Benchmark for γ-Si3N4 (Fd-3m)

Bulk modulus: calculated: PBE 293 GPa; PBEsol 308.6 GPa; PET-OMAD-S (machine-learned potential) 311.6 GPa; SevenNet-l3i5 (machine-learned potential) 347.3 GPa; GFN1-xTB (tight binding) 244.7 GPa; r²SCAN+rVV10 325 GPa; CHGNet 0.3.0 (machine-learned potential) 244.8 GPa; r²SCAN 322 GPa; MACE-MPA-0 (machine-learned potential) 328.2 GPa; LDA 305.3 GPa; SevenNet-l3i5+D3(BJ) (machine-learned potential) 366.4 GPa; PET-MAD-S 1.6+D3(BJ) (machine-learned potential) 296.7 GPa; vdW-DF-cx 282.9 GPa; PET-OMat-S (machine-learned potential) 302.2 GPa | expt.: 308 GPa (γ)
Shear modulus: calculated: SevenNet-l3i5 (machine-learned potential) 238.9 GPa; r²SCAN+rVV10 275 GPa; PET-MAD-S 1.6+D3(BJ) (machine-learned potential) 262.6 GPa; PET-OMAD-S (machine-learned potential) 246.3 GPa; PBE 248.6 GPa; r²SCAN 274 GPa; LDA 263.9 GPa; MACE-MPA-0 (machine-learned potential) 275.8 GPa; GFN1-xTB (tight binding) 187.2 GPa; vdW-DF-cx 247.9 GPa; CHGNet 0.3.0 (machine-learned potential) 143.3 GPa; PBEsol 254.7 GPa; SevenNet-l3i5+D3(BJ) (machine-learned potential) 247.8 GPa; PET-OMat-S (machine-learned potential) 248.9 GPa | expt.: 148 GPa (γ, spinel, nanoindentation)
Longitudinal speed of sound: calculated: AM05 12.7 km/s; LAK 13.1 km/s; MS2 13 km/s; RPBE 12.5 km/s; revPBE+D3 12.7 km/s; vdW-DF3-opt2 12.7 km/s; PBEsol 12.7 km/s; revPBE 12.5 km/s; LDA 12.79 km/s; CHGNet 0.3.0 (machine-learned potential) 10.5 km/s; revTPSS 12.7 km/s; PBE 12.58 km/s; vdW-DF-cx 12.7 km/s; OFR2 12.7 km/s | expt.: 12.55 km/s (cubic spinel (gamma), ceramic, Brillouin scattering)
Transverse speed of sound: calculated: r²SCAN+rVV10 8.24 km/s; CHGNet 0.3.0 (machine-learned potential) 6.02 km/s; PBEsol 7.95 km/s; revPBE+D3 8.02 km/s; BLYP 7.94 km/s; rVV10 7.89 km/s; LAK 8.31 km/s; AM05 7.96 km/s; LDA 8.04 km/s; PET-MAD-S 1.6+D3(BJ) (machine-learned potential) 8.021 km/s; PBE 7.927 km/s; vdW-DF3-opt2 7.98 km/s; r²SCAN 8.24 km/s; vdW-DF2 7.86 km/s | expt.: 7.84 km/s (cubic spinel (gamma), ceramic, Brillouin scattering)
Lattice constant a: calculated: vdW-DF2 7.881 Å; LDA 7.694 Å; LAK 7.737 Å; rVV10 7.828 Å; r²SCAN+D3 7.706 Å; r²SCANh 7.71 Å; r²SCAN 7.73 Å; MS2 7.722 Å; PBEsol 7.746 Å; HSE06 7.711 Å; r²SCAN0 7.682 Å; PBE 7.788 Å; HSE06+D3 7.658 Å; vdW-DF3-opt2 7.767 Å | expt.: 7.738 Å (spinel-type high-pressure modification)
Young's modulus: calculated: SevenNet-l3i5+D3(BJ) (machine-learned potential) 606.5 GPa; MACE-MPA-0 (machine-learned potential) 646.3 GPa; r²SCAN+rVV10 643 GPa; CHGNet 0.3.0 (machine-learned potential) 359.7 GPa; PBEsol 599.3 GPa; SevenNet-l3i5 (machine-learned potential) 583 GPa; PET-OMat-S (machine-learned potential) 585.8 GPa; PBE 581.5 GPa; r²SCAN 640 GPa; vdW-DF-cx 575.5 GPa; LDA 614.6 GPa; PET-OMAD-S (machine-learned potential) 584.8 GPa; GFN1-xTB (tight binding) 447.5 GPa; PET-MAD-S 1.6+D3(BJ) (machine-learned potential) 608.2 GPa | expt.: 583.8 GPa (cubic spinel (gamma), ceramic, Brillouin scattering)